First-principles data

Q: What does DFT (PBEsol) give for CuZnP₂O₇ (C2)?
A: The average volume per atom is 11 Å³/atom.

Q: What does DFT (PBEsol) give for La₂Ni₄Sb₂CN (C2/m) (+0.75% uniaxial strain along [010])?
A: The average volume per atom is 16 Å³/atom.

Task: estimate the MACE-MPA-0+D3(BJ) (machine-learned potential) result for SrBa₃Ti₄O₁₂ (strontium barium titanium oxide) (Amm2).
Answer: average volume per atom 13 Å³/atom

Q: What does r2SCAN meta-GGA give for ordered Ga₀.₃₇₅Al₀.₆₂₅As (Cm) (+1.5% uniaxial strain along [001])?
A: The average volume per atom is 23 Å³/atom.

Q: What does PET-MAD-S 1.6+D3(BJ) (machine-learned potential) give for AgCuGa₂Te₃Se (P1) (P1 order with 50% unlike pairs)?
A: The average volume per atom is 27 Å³/atom.

Task: estimate the DFT-LDA result for the Np-Sn compound NpSn₃ (Pm3̄m).
Answer: average volume per atom 23 Å³/atom
Measurements on it find a volume of 24.77 Å³/atom (diffraction).

Q: What does AM05 give for AlAgF₆ (aluminum silver fluoride) (R3̄) (-3% uniaxial strain along [0001])?
A: The average volume per atom is 12 Å³/atom.

Task: estimate the DFT (PBEsol) result for In4GaSb2As3 (Cm).
Answer: average volume per atom 29 Å³/atom

Task: estimate the r2SCAN meta-GGA result for Cu₃AsS₄ (Fmm2).
Answer: average volume per atom 18 Å³/atom
In the lab, Cu3AsS4 (Pmn21) shows a volume of 18.37 Å³/atom (diffraction).

Task: estimate the MS-B86bl result for Ga₄Bi₃Sb (gallium bismuth antimonide) (I4mm).
Answer: average volume per atom 26 Å³/atom

Q: What does r2SCAN meta-GGA give for Nb8Co4SnSb3 (Cm) (-3.6% biaxial strain in the (100) plane)?
A: The average volume per atom is 17 Å³/atom.

Task: estimate the vdW-DF2 result for OCl₂ (I4₁/amd) (at 0.5 GPa).
Answer: average volume per atom 21 Å³/atom

Q: What does HSE06 hybrid DFT give for MgZnSe2 (Pmn21)?
A: The average volume per atom is 25 Å³/atom.

Task: estimate the MACE-MPA-0 (machine-learned potential) result for Ca4Au2S (P21/m).
Answer: average volume per atom 29 Å³/atom

Task: estimate the WC result for Ti3Fe4Ga (P4/mmm).
Answer: average volume per atom 12 Å³/atom

Task: estimate the HSE06 hybrid DFT result for CoAu3Sn4 (P-3m1).
Answer: average volume per atom 21 Å³/atom